First-principles data

Crystal & Space group & Case & Theory & Remark & Conduction band minimum below the vacuum level [eV] & experiment \\
\hline
HgZnSeTe & R3m, No. 160 & (11$\bar{2}$0) surface plane, film thickness 6.6 Å & DFT (PBE) & - & 4.16 & - \\
zinc-blende SiGe & F-43m & (110) surface, 7.9 Å film, hydrogen-capped & HSE06@PBE & - & 3.06 & - \\
Hf3ZrO8 & Immm & (010) surface, 10.3 Å film & DFT (PBE) & - & 4.36 & - \\
BN & P$\bar{6}$m2, No. 187 & two-dimensional (2D) nanosheet, 2 monolayers & r2SCAN meta-GGA & doubtful & 1.07 & BN (cubic, F-43m): electron affinity -0.3 eV \\
InSe & R3m, No. 160 & two-dimensional (2D) nanosheet, 1 monolayer & PBEsol+D3(BJ) & - & 4.25 & InSe (layered, R3m): electron affinity 4.45 eV (few layers) \\
GeSi$_{2}$ & C2/c, No. 15 & (001) surface plane, H-terminated 16.2 Å slab & DFT (PBE) & - & 3.79 & - \\
Cd$_{2}$ZnS$_{3}$ & P3m1, No. 156 & (11$\bar{2}$0) surface plane, film thickness 8.1 Å & DFT (PBE) & - & 4.20 & - \\
CdSnO$_{3}$ & C2/m, No. 12 & (100) surface plane, film thickness 17.4 Å & r2SCAN meta-GGA & - & 5.99 & - \\
t-ZrO$_{2}$ & - & (100) surface plane, film thickness 9.1 Å & HSE06@PBE & - & 1.51 & ZrO2 (phase not stated): electron affinity 2.4 eV \\
NaCl & - & (110) surface plane, film thickness 10.0 Å & r2SCAN meta-GGA & - & 1.50 & NaCl (rock salt, Fm-3m): electron affinity 0.5 eV (single crystal, from lowering of Na work function at Na colloids in NaCl, photoconductivity versus photoemission threshold) \\
TlGaAlP$_{3}$ & Imm2, No. 44 & (010) surface plane, film thickness 6.0 Å & r2SCAN+D3(BJ) & - & 4.76 & - \\
GaAl$_{2}$As$_{3}$ & P3m1, No. 156 & (11$\bar{2}$0) surface plane, film thickness 6.0 Å & DFT (PBEsol) & - & 5.06 & - \\